First-principles data

Formula, Symmetry, Method, Calculated minimum vertical band gap [eV], expt.
PbSnO3, Pnma, r2SCAN, 2.439, "PbSnO3 (Fd-3m): band gap 2.8 eV (powder, UV-vis diffuse reflectance)"
PdTl2F6, Fm-3m, HSE06, 3.703, -